First-principles data

According to MACE-MPA-0+D3(BJ) (machine-learned potential), SrCaNI (space group P-3m1) has an elastic constant C44 of 28.22 GPa, a Poisson's ratio (Hill average) of 0.255, a longitudinal speed of sound in a polycrystal of 4.573 km/s, a transverse speed of sound in a polycrystal of 2.624 km/s and an elastic Debye temperature of 300.0 K.

At the rigid-ion Morse (force field) level, rhombohedral MgO3Si (space group R32) shows an elastic constant C44 of 46.14 GPa, a Poisson's ratio (Hill average) of 0.343, a longitudinal speed of sound in a polycrystal of 9.273 km/s, a transverse speed of sound in a polycrystal of 4.532 km/s and an elastic Debye temperature of 725.8 K. In the lab, MgO3Si (Pbca) shows a Debye temperature of 732 K (single crystal, from elastic constants, mean sound speed from measured single-crystal elastic constants). In the lab, MgO3Si (Pnma) shows a longitudinal speed of sound of 11.03 km/s (isotropic average of Brillouin elastic constants). In the lab, MgO3Si (orthorhombic) shows a Poisson's ratio of 0.216 (single crystal, 298 K, Hill average from single-crystal elastic constants, Brillouin scattering). In the lab, MgO3Si (perovskite, Pnma) shows a transverse speed of sound of 6.53 km/s (298 K).

According to MACE-MPA-0 (machine-learned potential), tetragonal KO2RbZn (space group I4mm) has an elastic constant C44 of 6.52 GPa, a Poisson's ratio (Hill average) of 0.322, a longitudinal speed of sound in a polycrystal of 3.563 km/s, a transverse speed of sound in a polycrystal of 1.826 km/s and an elastic Debye temperature of 213.7 K.

At the PET-MAD-S 1.6+D3(BJ) (machine-learned potential) level, rhombohedral ordered Sc0.2In0.6Ga0.2N (space group R3m) shows an elastic constant C44 of 44.55 GPa, a Poisson's ratio (Hill average) of 0.331, a longitudinal speed of sound in a polycrystal of 6.030 km/s, a transverse speed of sound in a polycrystal of 3.032 km/s and an elastic Debye temperature of 416.1 K.

At the DFT-PBEsol level, cubic CrMnNb2 (space group Fm-3m) shows an elastic constant C44 of 60.15 GPa, a Poisson's ratio (Hill average) of 0.335, a longitudinal speed of sound in a polycrystal of 6.322 km/s, a transverse speed of sound in a polycrystal of 3.152 km/s and an elastic Debye temperature of 435.7 K.

According to PET-OMat-S (machine-learned potential), tetragonal AgCdSn2Sr (space group I-4m2) has an elastic constant C44 of 8.54 GPa, a Poisson's ratio (Hill average) of 0.363, a longitudinal speed of sound in a polycrystal of 3.035 km/s, a transverse speed of sound in a polycrystal of 1.407 km/s and an elastic Debye temperature of 156.2 K.

According to GFN1-xTB (tight binding), InGa3P3Bi (space group R3m) has an elastic constant C44 of 24.00 GPa, a Poisson's ratio (Hill average) of 0.313, a longitudinal speed of sound in a polycrystal of 4.351 km/s, a transverse speed of sound in a polycrystal of 2.269 km/s and an elastic Debye temperature of 254.4 K.

At the SevenNet-l3i5 (machine-learned potential) level, CsNaZn2Sb2 (space group P-3m1) shows an elastic constant C44 of 8.41 GPa, a Poisson's ratio (Hill average) of 0.274, a longitudinal speed of sound in a polycrystal of 2.927 km/s, a transverse speed of sound in a polycrystal of 1.633 km/s and an elastic Debye temperature of 171.7 K.

According to MACE-MPA-0 (machine-learned potential), hexagonal Ag3In2Sr (space group P6/mmm) has an elastic constant C44 of 16.99 GPa, a Poisson's ratio (Hill average) of 0.328, a longitudinal speed of sound in a polycrystal of 3.162 km/s, a transverse speed of sound in a polycrystal of 1.601 km/s and an elastic Debye temperature of 184.6 K.

At the MACE-MPA-0 (machine-learned potential) level, trigonal Hf2N4NbV (space group P3m1) shows an elastic constant C44 of 123.1 GPa, a Poisson's ratio (Hill average) of 0.267, a longitudinal speed of sound in a polycrystal of 6.464 km/s, a transverse speed of sound in a polycrystal of 3.647 km/s and an elastic Debye temperature of 547.1 K.

At the PET-OMat-S (machine-learned potential) level, tetragonal Ir2MgMo (space group P4/mmm) shows an elastic constant C44 of 133.9 GPa, a Poisson's ratio (Hill average) of 0.261, a longitudinal speed of sound in a polycrystal of 5.022 km/s, a transverse speed of sound in a polycrystal of 2.855 km/s and an elastic Debye temperature of 381.9 K.

According to PET-OMat-S (machine-learned potential), tetragonal Cu4MnSe4 (space group I-42m) has an elastic constant C44 of 25.16 GPa, a Poisson's ratio (Hill average) of 0.343, a longitudinal speed of sound in a polycrystal of 3.942 km/s, a transverse speed of sound in a polycrystal of 1.928 km/s and an elastic Debye temperature of 238.5 K.